Simulation summary

- CsS (P$\bar{6}$m2, no. 187): PET-MAD-S 1.6 (machine-learned potential) volume 38.8 Å³ per atom [experimental value: CsS (Immm): volume 43.97 Å³/atom (diffraction)]
- CsOsF6 (R-3m): HSE12s volume 19.5 Å³ per atom
- Ge$_{13}$C (I$\bar{4}$m2, no. 119), -2% biaxial strain in the (001) plane: HISS volume 20.1 Å³ per atom
- SrHfPt2 (P4/mmm): r2SCAN+rVV10 volume 21.1 Å³ per atom